First-principles data

According to DFT (PBEsol), ordered AlP$_{0.25}$As$_{0.75}$ in Pmm2, #25 has a calculated lowest direct band-gap energy E$_{dir}$ of 1.291 eV. According to HSE06 hybrid DFT, ordered Sc$_{0.5}$Al$_{0.5}$N in P3m1, #156 (+1.2% uniaxial strain along [11-20]) has a calculated lowest direct band-gap energy E$_{dir}$ of 4.501 eV. According to GW (G0W0 from PBE), ordered In$_{0.5}$Al$_{0.5}$N in P3m1, #156 (-0.5% uniaxial strain along [0001]) has a calculated lowest direct band-gap energy E$_{dir}$ of 1.947 eV. Experiment gives In0.5Al0.5N (alloy, wurtzite, P63mc) an optical gap of 2.56 eV (film, sputtered on sapphire, degenerate n-type 10^20-10^21 cm-3, Burstein-Moss shifted). According to r2SCAN+D3(BJ), a sheet of Sn2GeS6 has a calculated lowest direct band-gap energy E$_{dir}$ of 1.902 eV. According to HSE06@PBE, 1T-SnSe$_2$ in P-3m1, #164 has a calculated lowest direct band-gap energy E$_{dir}$ of 1.463 eV. In the lab, it shows a smallest direct gap of 1.62 eV (CdI2 type (C6), direct transition, optical absorption). At the HSE06 hybrid DFT level, hexagonal perovskite CsMgCl$_3$ (-4.5% biaxial strain in the (0001) plane, other dimensions held) shows a calculated lowest direct band-gap energy E$_{dir}$ of 6.775 eV. In experiments on unstrained CsMgCl3 (P63/mmc), the band gap is 8.5 eV. According to DFT (PBE), Ba2ZrTiO6 in P4/mmm (at 16 GPa) has a calculated lowest direct band-gap energy E$_{dir}$ of 2.147 eV. According to HSE06@PBE, La1 Lu1 O3 in P3m1, #156 (+1.6% uniaxial strain along [0001], other dimensions held) has a calculated lowest direct band-gap energy E$_{dir}$ of 5.970 eV. Measurements on La1 Lu1 O3 (Pnma) find an optical gap of 5.6 eV (at an unstated temperature, on a single crystal). According to GW (G0W0 from PBE), cubic SrTiO$_3$ in Pm-3m, #221 (at 4.5 GPa) has a calculated lowest direct band-gap energy E$_{dir}$ of 3.729 eV. In experiments on SrTiO3 (cubic perovskite, Pm-3m) at ambient pressure, the smallest direct gap is 3.75 eV. According to GFN1-xTB (tight binding), TiO2 in P3221 (-0.8% biaxial strain in the (0001) plane) has a calculated lowest direct band-gap energy E$_{dir}$ of 3.205 eV. Experiment gives unstrained TiO2 (anatase, I41/amd) a smallest direct gap of 3.98 eV (experiment quoted from earlier work). At the HSE06 hybrid DFT level, a sheet of TiSSe shows a calculated lowest direct band-gap energy E$_{dir}$ of 1.440 eV. According to RPBE, rocksalt YN has a calculated lowest direct band-gap energy E$_{dir}$ of 0.696 eV. As measured, it has a smallest direct gap of 1.45 eV (powder, optical absorption edge). According to PBE+D3, ordered In$_{1.5}$Al$_{0.5}$O$_3$ in Cm, #8 has a calculated lowest direct band-gap energy E$_{dir}$ of 1.006 eV. At the DFT (PBEsol) level, ordered MgSe$_{0.75}$S$_{0.25}$ in Pm-3m, #221 shows a calculated lowest direct band-gap energy E$_{dir}$ of 1.842 eV. At the DFT-LDA level, Al1 B1 N2 in Cmm2, #35 shows a calculated lowest direct band-gap energy E$_{dir}$ of 2.444 eV. According to DFT (PBE), wurtzite InP in P63mc has a calculated lowest direct band-gap energy E$_{dir}$ of 0.505 eV. Experiment gives InP (P63mc) a band gap of 1.42 eV (nanostructure, 300 K, photoluminescence). At the GW (G0W0 from LDA) level, β-SiC (+2% biaxial strain in the (111) plane, other dimensions held) shows a calculated lowest direct band-gap energy E$_{dir}$ of 5.479 eV. As measured, unstrained SiC (3C, F-43m) has a smallest direct gap of 6.0 eV (298 K). At the RPBE level, Cr1 O6 Rb1 V1 in Imma, #74 shows a calculated lowest direct band-gap energy E$_{dir}$ of 0.959 eV. At the HSE06+D3(BJ) level, O5 Ta1 V1 in Pm, #6 (on the lattice of TaNbO5) shows a calculated lowest direct band-gap energy E$_{dir}$ of 1.836 eV. According to HSE06@PBE, ordered Rb$_{0.5}$K$_{0.5}$CaF$_3$ in Fm-3m, #225 (+3% uniaxial strain along [001], other dimensions held) has a calculated lowest direct band-gap energy E$_{dir}$ of 8.405 eV. According to DFT (PBE), SnSi7Ge8 in Pm has a calculated lowest direct band-gap energy E$_{dir}$ of 0.381 eV. According to rVV10, GeBi4Te7 in P-3m1 (-0.75% uniaxial strain along [1-100]) has a calculated lowest direct band-gap energy E$_{dir}$ of 0.401 eV. Experiment gives unstrained GeBi4Te7 (P-3m1) a band gap of 0.21 eV (powder, temperature dependence of resistivity in the intrinsic region). According to HSE06@PBE, Hf1 O2 in P4$_2$/nmc, #137 has a calculated lowest direct band-gap energy E$_{dir}$ of 6.481 eV. In the lab, Hf1 O2 (phase not stated) shows a smallest direct gap of 5.9 eV. According to WC, Sn2GeSiO8 in Imm2 (-2.4% biaxial strain in the (001) plane) has a calculated lowest direct band-gap energy E$_{dir}$ of 1.265 eV.